Calculated properties

Within PET-MAD-S 1.6 (machine-learned potential), Hf₂GaBi₃ [P4̄m2, No. 115] ((001)-plane biaxial strain: -1.5%) is found to have a volume of 23.7 Å³ per atom.
When unstrained Pd (Fm-3m) is measured, the volume is 14.71 Å³/atom (diffraction). Within GFN1-xTB (tight binding), face-centered cubic Pd ((111)-plane biaxial strain: +0.75%) is found to have a volume of 15.9 Å³ per atom.
Within LDA, Zr2TiRh [P4/mmm] is found to have a volume of 17.7 Å³ per atom.
Na₃H₂At [I4/mmm, No. 139] was studied in PET-MAD-S 1.6+D3(BJ) (machine-learned potential), where its volume equals 20.3 Å³ per atom.
Within MS-PBEl, TaNbSi2C4 [P3m1] is found to have a volume of 12.3 Å³ per atom.
CuAu-ordered GaAlN₂ was studied in PET-MAD-S 1.6+D3(BJ) (machine-learned potential), where its volume equals 10.8 Å³ per atom.
Within LDA, Sc₃CuO₆ [P1̄, No. 2] is found to have a volume of 10.4 Å³ per atom.
WTi3CN [Amm2] was studied in HISS, where its volume equals 12.2 Å³ per atom.
Within MS1, Al2AgCu5 [P4/mmm] is found to have a volume of 12.7 Å³ per atom.
Within PET-OMat-S (machine-learned potential), CaO₂ [Cmcm, No. 63] ((001)-plane biaxial strain: +1.5%) is found to have a volume of 14.9 Å³ per atom.
Pb₂GeSSe₅ [P3m1, No. 156] was studied in rVV10, where its volume equals 25.4 Å³ per atom.
Li₆YLuSb₄ [C2/m, No. 12] was studied in r²SCAN, where its volume equals 21.0 Å³ per atom.
When unstrained Ir (Fm-3m) is measured, the volume is 14.15 Å³/atom (diffraction). Within MEAM (force field), fcc Ir [Fm-3m] (+1.6% biaxial strain in the (111) plane) is found to have a volume of 14.5 Å³ per atom.
Within r²SCAN0, Ba₂Mg₂As₂O [I4/mmm, No. 139] is found to have a volume of 23.4 Å³ per atom.
InAlSb₂ [P4̄m2, No. 115] ((001)-plane biaxial strain: +0.8%) was studied in LAK, where its volume equals 34.3 Å³ per atom.
Within HSE, WGe₂ [I4/mmm, No. 139] (-1% strain applied along the [110] axis) is found to have a volume of 14.8 Å³ per atom.
As measured, LiZnP (F-43m) has a volume of 16.08 Å³/atom (diffraction). Within GGA-PBEsol, Nowotny–Juza LiZnP is found to have a volume of 15.1 Å³ per atom.
SrCdSn₂O₆ [R3, No. 146] was studied in MACE-MPA-0 (machine-learned potential), where its volume equals 14.4 Å³ per atom.
Within GGA-PBEsol, Sc₃Bi₂S [Immm, No. 71] is found to have a volume of 23.0 Å³ per atom.
TiTeSe2S2 [P-1] (+2.4% biaxial strain in the (100) plane) was studied in optPBE-vdW, where its volume equals 25.7 Å³ per atom.
Within GGA-PBEsol, GaAlNAs [P222₁, No. 17] ((010)-plane biaxial strain: -2%) is found to have a volume of 15.7 Å³ per atom.
HgCdSSe [P63mc] was studied in LDA, where its volume equals 26.1 Å³ per atom.
K3TaTe4 [I-43m] was studied in vdW-DF-C09, where its volume equals 36.3 Å³ per atom.
Zr₂NbSb [Ama2, No. 40] was studied in SevenNet-0 (machine-learned potential), where its volume equals 21.1 Å³ per atom.